CrF6Y [Fm-3m] | PET-OMat-S (machine-learned potential) | bulk modulus B0: 85 GPa
tetraarsenic pentasulfide (As4S5) [P21] | r²SCAN+D3(BJ) | average As-site bond length (first coordination sphere): 2.370 Å
CNbV2 [Cmcm] | PET-OMat-S (machine-learned potential) | lowest optical phonon frequency at Γ (imaginary shown as negative): 164.2 cm⁻¹
Ga6InP7 [I-4m2] | GW (G0W0@r²SCAN) | theoretical energy gap: 1.92 eV
NbO5V [Ama2] | GGA-PBEsol (remark: without LO-TO splitting) | maximum zone-center phonon frequency (no LO-TO splitting): 1037 cm⁻¹
ordered YIn0.5Al0.5S3 [R3] | r²SCAN | cell volume per atom: 22.4 A^3/atom
CdGaSbTe [R3m], +0.75% biaxial strain in the (0001) plane | B3PW91 | theoretical direct gap Eg,dir: 0.781 eV | energy difference ΔE with respect to the unstrained lattice: 0.688 meV per atom | direction-averaged in-plane stress σip (positive for tension): 0.667 GPa
Te4Sb3AsSe2 [Cm] | optPBE-vdW | ΔEf: -0.15 eV/atom
N4Ti4Zr [I4/m] | GGA-PBEsol | ΔEf: -1.78 eV/atom
OPb4Sb2 [I4/mmm] | r²SCAN | cell volume per atom: 28.5 A^3/atom
CsLuSeTe [R3m] | r²SCAN+D3(BJ)-ATM+SOC | ΔEf: -1.76 eV/atom
nickel titanium (TiNi) [P4/nmm] | r²SCAN+rVV10 | cell volume per atom: 13.3 A^3/atom [experiment: TiNi (P21/m): volume 13.68 Å³/atom (diffraction)]
SrNiF6 [R-3m], -1.5% biaxial strain in the (11-20) plane | r²SCAN+rVV10 | cell volume per atom: 11.6 A^3/atom [experiment: unstrained SrNiF6 (R-3m): volume 12.02 Å³/atom (diffraction)]
ordered Ta0.5Nb0.5Mo4 [P-1] | r²SCAN+SOC | cell volume per atom: 16.0 A^3/atom
paramontroseite VO2 [Pnma] | GGA-PBEsol | lowest optical phonon frequency at Γ (imaginary shown as negative): 55.36 cm⁻¹
Cu2ZnSiS3Se [Cm] | GGA-PBEsol | ΔEf: -0.54 eV/atom
CaGaZr [P4/nmm] | HSE12s+SOC | cell volume per atom: 26.4 A^3/atom
Ba2MgCdGa6 [C222] | HSE | theoretical energy gap: 0.00 eV
AgCsKSb [Ama2] | HSE | volumetric mass density: 4.222 g/cc | ⟨dNN⟩: 3.233 Å | lattice parameter a: 6.651 Å | b: 8.522 Å | c-axis length: 11.15 Å | average nearest-neighbor distance around K (CN = 15): 4.107 Å
ordered Mg0.5Zn0.25Cd0.25Te [Pm] | GGA-PBEsol | static dielectric constant: 9.5
Ga8NP7 [P-4m2], on the lattice of Al8NP7 | r²SCAN | ⟨dNN⟩: 2.236 Å | average Ga-site bond length (first coordination sphere): 2.280 Å
Co2GaTa [I4/mmm] | r²SCAN | cell volume per atom: 12.9 A^3/atom [experiment: Co2GaTa (Fm-3m): volume 12.99 Å³/atom (diffraction)]
ordered LiMg0.5Zn0.5H3 [R3] | r²SCAN+D3(BJ) | relative permittivity εr (electronic contribution, averaged over directions): 4.376 | long-wavelength index of refraction (isotropic average): 2.092 | signed birefringence (nε − nω): 0.030
Cs3AuSeS [R3c] | r²SCAN | directionally averaged hole effective mass (harmonic mean): 2.158 m_e
Sr2BiSbO6 [C2/m] | MACE-MPA-0 (machine-learned potential) | modulus of rigidity (Hill average): 43.59 GPa | Hill-averaged Young's modulus: 116.5 GPa | maximum zone-centre vibrational frequency of the computational cell: 672.9 cm⁻¹ | Voigt-Reuss-Hill Poisson ratio ν_VRH: 0.336 | vL (polycrystal): 5.200 km s⁻¹ | isotropic aggregate VS: 2.582 km s⁻¹
Al2AsBP2 [I-4m2], +2% uniaxial strain along [100] | M08-SO | theoretical direct gap Eg,dir: 3.719 eV
D1a Ni4W, -2.4% uniaxial strain along [110] | MEAM (force field) (remark: without LO-TO splitting) | maximum zone-center phonon frequency (no LO-TO splitting): 319 cm⁻¹
HgSiTe [Pmmn], on the lattice of HgSiSe | SCAN+rVV10 | theoretical energy gap: 0.00 eV
BaCu2Ni [R-3m] | r²SCAN | phonon contribution to the basal-plane electrical resistivity at room temperature: 9.331 μΩ·cm | phonon-induced electrical resistivity in the c direction at room temperature: 38.97 μΩ·cm | λep: 0.229 | electron mean free path at room temperature: 10.83 nm
S2Se2TiW [P3m1] | DFT-LDA (remark: doubtful: it includes the strain energy of another functional's geometry) | ΔEf: -0.97 eV/atom
Al2Co7 [P-3m1] | r²SCAN | elastic modulus C13: 81.13 GPa | elastic modulus C33: 352.1 GPa | elastic modulus C44: 88.36 GPa | maximum site-projected spin moment: 2.141 Bohr magnetons | Voigt-Reuss-Hill Poisson ratio ν_VRH: 0.268 | vL (polycrystal): 6.393 km s⁻¹
Al3CaIr2 [P4/mmm] | HISS | theoretical energy gap: 0.00 eV